Formula & Space group & Functional & Remark & Result & measured \\
\hline
orthorhombic KTiO(AsO4) & Pna2_1 & HSE06+D3 & of the electrons alone, at long wavelengths & refractive index 1.80; birefringence 0.0990 & size of the birefringence = 0.0863 (at 1064 nm) \\
columbite-type NiNb2O6 & - & vdW-DF-cx & - & lattice constant a 13.949 Å; lattice constant b 5.661 Å; lattice constant c 5.007 Å & a = 14.032, b = 5.687, c = 5.033 Å (diffraction, on the paper's own axes) \\
half-Heusler HoNiSb & - & MS2 & - & formation energy -0.9 eV/atom & - \\
rhombohedral CsGeCl3 & - & LAK & - & calculated least direct gap 2.48 eV & - \\